Simulation summary

According to r2SCAN, the (10-11) face of Li2CaAg2P2 (space group R-3m, rhombohedral) (7.3 Å thick layer) has a VBM depth below vacuum of 3.5 eV.

According to OFR2, Hf3Rh2NiInAl2 (space group Cm, monoclinic) has a near-Fermi-level density of states (DOS, window half-width ≈ 0.4 eV) of 0.477 states/eV per atom.

At the PBEsol level, Heusler MnFe2Al (space group Fm-3m, cubic) (remark: not the ground state) shows a unit-cell parameter a of 5.621 Å, a crystal density of 7.239 g/cm³, an average distance from each atom to its closest neighbor of 2.434 Å and a minimum nearest-neighbour distance of 2.434 Å. Experiment gives it a = 5.836 Å (experiment).

According to r2SCAN, Ba2TbNbO6 (space group I4/m) has a magnetization M of 0.6 Bohr magnetons per atom.